Calculations on a sheet of Fe2STe with DFT (PBEsol) (remark: doubtful) yield a work function of 4.88 eV.
Calculations on the fcc cesium (110) surface (film 16.1 angstroms in thickness) with r2SCAN meta-GGA yield a work function of 1.95 eV. In the lab, Cs (bcc, Im-3m) shows a work function of 2.18 eV (single crystal, (110) face).
Calculations on an ultrathin sheet of hexagonal niobium diselenide (P6_3/mmc) (4-layer) with PBE+D3(BJ) yield a work function of 5.60 eV. In the lab, NbSe2 (P63/mmc) shows a work function of 5.9 eV.
Calculations on a (100) film of WMoSi4 (about 8 Å thick ({001} on the underlying tetragonal axes), with As for the outermost Si) with WC yield a work function of 4.72 eV.
Calculations on the cubic FeCo (110) surface (Pm-3m) (film 9.9 angstroms in thickness) with PBE+D2 yield a work function of 4.92 eV.
With DFT (PBEsol), we obtain for the (110) surface of FePtNi2 (Pmmm) (6.3 Å film) a work function of 5.25 eV.
With DFT-LDA, we obtain for a sheet of HfTiS2Se2 (Cm) (1 layer) a work function of 5.74 eV.
Calculations on the orthorhombic NiFe3B2 (110) surface (Fmm2) (film 3.6 angstroms in thickness) with DFT (PBEsol) yield a work function of 4.49 eV.
With DFT (PBE), we obtain for a (111) surface slab of niobium-tin (thickness ≈ 7 Å) a work function of 4.77 eV.
Calculations on the (110) surface of PtNiSi2 (P4mm) (6.9 Å film) with revPBE yield a work function of 4.72 eV.
Calculations on a (110) surface slab of ordered Mg0.5Zn0.5O (around 8 Å thick, {100} surface in the parent cubic setting, substitutional Hg on the outermost Zn sites) with DFT (PBEsol) yield a work function of 3.51 eV.
With rev-vdW-DF2, we obtain for an ultrathin sheet of 2H-tantalum disulfide (1-layer-thick film) a work function of 6.15 eV. Experiment gives TaS2 (P63/mmc) a work function of 5.6 eV.
With DFT (PBE), we obtain for the monoclinic Al6Co (001) surface (C2/m) (film 6.3 angstroms in thickness) a work function of 4.10 eV.
Calculations on the orthorhombic Zn2CuNi (110) surface (Pmmm) (film 6.3 angstroms in thickness) with r2SCAN meta-GGA yield a work function of 4.83 eV.
Calculations on the cubic PbCoNb (110) surface (F-43m) (film 10.6 angstroms in thickness) with DFT (PBEsol) yield a work function of 4.34 eV.
With r2SCAN meta-GGA, we obtain for the (110) surface of Nb2Cr2CN (P4mm) (6.4 Å film) a work function of 3.99 eV.
Calculations on the tetragonal Al4Ba (100) surface (I4/mmm) (film 13.6 angstroms in thickness) with PBEsol+D3(BJ) yield a work function of 3.51 eV.
Calculations on the orthorhombic CoMnAs (100) surface (Pmm2) (film 8.8 angstroms in thickness) with DFT (PBEsol) yield a work function of 4.28 eV.
With DFT (PBE), we obtain for the rock salt hafnium carbide (001) surface (film 11.5 angstroms in thickness) a work function of 4.28 eV. Experimentally, HfC (Fm-3m) has a work function of 4.63 eV.
With r²SCAN+rVV10, we obtain for an ultrathin sheet of monoclinic TaFeSe4 (Cm) (2-layer) (remark: doubtful) a work function of 5.04 eV.
With DFT (PBEsol), we obtain for the orthorhombic NiCoB2 (010) surface (Amm2) (film 7.2 angstroms in thickness) a work function of 5.10 eV.
Calculations on the orthorhombic CaGe (001) surface (Cmcm) (film 7.9 angstroms in thickness) with DFT (PBE) yield a work function of 3.47 eV.
With RPBE, we obtain for the (110) surface of FePt2Ni (Pmmm) (8.6 Å film) a work function of 4.80 eV.
Calculations on the (100) surface of W3Mo2Si10 (C2/m) (8.3 Å film) with DFT (PBEsol) yield a work function of 4.55 eV.
Calculations on a (0001) film of Ru2Ir (about 13 Å thick ({111} on the underlying cubic axes), with Ag for the outermost Ru) with RPBE yield a work function of 4.61 eV.
With DFT (PBEsol), we obtain for the hexagonal SnNi3 (0001) surface (film 8.4 angstroms in thickness) a work function of 4.84 eV.
With DFT (PBEsol), we obtain for an In atom occupying a Ge lattice site in a sheet of germanium diselenide (1 in every 12 substituted) a work function of 5.64 eV.
With DFT (PBEsol), we obtain for the orthorhombic titanium monoboride (001) surface (Pnma) (film 9.1 angstroms in thickness) a work function of 3.72 eV.
Calculations on the (0001) surface of D019 MoCo3 (P63/mmc) (6.1 Å film) with r2SCAN meta-GGA (remark: doubtful) yield a work function of 4.95 eV.
Calculations on a (111) film of Fe3Ge (about 8 Å thick, with Pt for the outermost Fe) with DFT (PBEsol) yield a work function of 5.02 eV.
Calculations on the MnP-type palladium monogermanide (001) surface (film 12.4 angstroms in thickness) with DFT (PBE) yield a work function of 4.20 eV.
Calculations on an ultrathin sheet of monoclinic WNbS2Se2 (Cm) (4-layer) with DFT (PBEsol) (remark: doubtful) yield a work function of 5.49 eV.